First-principles data

Compound  Space group  Case  Method  ΔEf [eV per atom]  experiment
Mn2TiS6  P-3m1  -  r²SCAN+rVV10  -1.04  -
KCu2As4  I4/mmm  -  r2SCAN  -0.19  -
Cs2TlScF6  R3  -  r2SCAN  -3.31  -
Ga2V3O8  C2/m  -  r²SCAN+U  -2.38  -
Pb2BrF3  P-3m1  -  PBE  -1.96  -
V3AuN  Pm-3m  -  PBEsol  -0.70  -
LuGa2  Imma  -  r2SCAN  -0.63  -
CrVO4-type TlPO4  -  -  HSE06  -1.66  -
Mg2Ir5ZnB2  P4/mbm  -  PBE  -0.44  -
Tl2OsSbO6  Imm2  -  r2SCAN  -1.18  -
La2Pt3Bi  P21/m  no spin  PBE  -0.95  -
TiCoAs  Pnma  -  r2SCAN  -0.76  -
RhPd7  Fm-3m  -  PBE  0.04  -
VO  P6_3/mmc  -  HSE06+D3  -2.43  VO (face-centred cubic, NaCl type, Fm-3m): formation enthalpy -432 kJ/mol (298 K)
CdBe3Te4  I-42m  -  r²SCAN+rVV10  -0.44  -
CrZr6I12  R-3  -  r²SCAN+rVV10  -0.99  -
LiCoAs  P4/nmm  -  r2SCAN  -0.47  -
TlPb3PrTe5  R3m  -  r2SCAN  -0.80  -
PdTiS2  R-3m  -  r2SCAN  -1.05  -
tetragonal double perovskite Sr2CdWO6  I4/m  -  r²SCAN+rVV10  -2.67  -
CaEu3N2  R3m  -  r2SCAN  -0.90  -
SnBrF  P4/nmm  -  r²SCAN+rVV10  -1.62  -
YOs2Ir3  P6/mmm  -  r2SCAN  -0.04  -
RbScO2  R-3m  -  r²SCAN+U  -2.72  -
UB2O6  C2/c  -  r²SCAN+U  -2.90  formation enthalpy -2543 kJ/mol (298.15 K, reaction calorimetry)
Na2LiNbO4  P2_1  -  r2SCAN  -2.45  -
CsFeCrTe3  Cmcm  -  r²SCAN+rVV10  -0.57  -
Mg3NbGa3  R-3m  -  r2SCAN  -0.07  -
RaSrHf2O6  P4/mmm  -  r2SCAN  -3.59  -
CsCuZn2Se3  P2221  -  r2SCAN  -0.81  -
KMnF4  R-3  -  r²SCAN+U  -2.93  -
BaYCo2O5  P4mm  -  r²SCAN+U  -2.39  BaYCo2O5 (P4/mmm): formation enthalpy -2044 kJ/mol (with 5.018 oxygen atoms per formula unit, at 298 K, by solution calorimetry)